Calculated properties

Within MACE-MPA-0 (machine-learned potential), NbFeCa2O6 in P4/mmm, tetragonal is found to have an elastic stiffness constant C11 of 319.6 GPa, an elastic stiffness constant C12 of 91.24 GPa, an elastic stiffness constant C13 of 89.12 GPa, an elastic stiffness constant C33 of 262.1 GPa and an elastic stiffness constant C44 of -555.8 GPa. A sheet of MoO3 (+1.2% biaxial strain in its plane) was studied in HSE06@PBE, where its calculated band-gap energy equals 3.45 eV. PdCoFe2 in P4/mmm, tetragonal (-3.6% uniaxial strain along [001], other dimensions held) was studied in EAM (force field), where its energy relative to the unstrained structure equals 7.404 meV per atom and its uniaxial stress (tension positive) equals -5.237 GPa. FeTm4S6Se in Cm, monoclinic was studied in PBE, where its atomic volume equals 21.3 Å³ per atom. Within PET-OMAD-S (machine-learned potential), W3Mo5N8 in P-3m1 is found to have a minimum optical phonon frequency ω_min at the Γ point (imaginary modes negative) of 57.12 cm^-1. Within PBEsol, Cd3Hg3SeTe5 in P3m1, trigonal is found to have a calculated band-gap energy of 0.00 eV. SnZnO3 in C2/m, monoclinic (+0.75% shear strain between [100] and [010]) was studied in rigid-ion Morse (force field), where its energy relative to the unstrained structure equals 0.150 meV per atom and its shear stress equals 0.519 GPa. Within r2SCAN, TiBi2PbO6 in R3, rhombohedral (-1% biaxial strain in the (0001) plane) is found to have an atomic volume of 14.9 Å³ per atom. CsCl-type CsBr was studied in PBE+D3(BJ), where its low-frequency dielectric constant equals 7.7. As measured, CsBr (Pm-3m) has a static permittivity of 6.67. HgCdZn2Te4 in Cm, monoclinic was studied in PBE (remark: doubtful: it includes the strain energy of another functional's geometry), where its formation energy equals -0.36 eV per atom. Sc2O3 in C2/m, monoclinic (-3.6% uniaxial strain along [001]) was studied in PET-OMat-S (machine-learned potential), where its atomic volume equals 12.1 Å³ per atom. In experiments on unstrained Sc2O3 (Ia-3), the volume is 11.96 Å³/atom (diffraction). WTa5N3 in Cm, monoclinic (-3% biaxial strain in the (100) plane, other dimensions held) was studied in SCAN, where its DOS within ~0.2 eV of EF equals 0.389 states/eV per atom. Within LDA, In2B2PAs3 in R3m, rhombohedral is found to have a crystallographic density Dx of 5.479 g cm⁻³, a mean nearest-neighbour distance of 2.196 angstrom, a unit-cell parameter a of 3.702 angstrom, a c-axis lattice parameter of 38.84 angstrom and an average distance from the B site to its 4 nearest neighbors of 2.171 angstrom. Within r2SCAN+rVV10, Pb4S2SeTe in Pm is found to have an atomic volume of 29.8 Å³ per atom. Within SevenNet-0 (machine-learned potential), NbVCN in P3m1, trigonal is found to have a formation energy of -0.55 eV per atom. Within PET-OMat-S (machine-learned potential), Sc2Ni2SnSe in R3m (remark: without LO-TO splitting) is found to have an ω_max(Γ) of 249 cm^-1.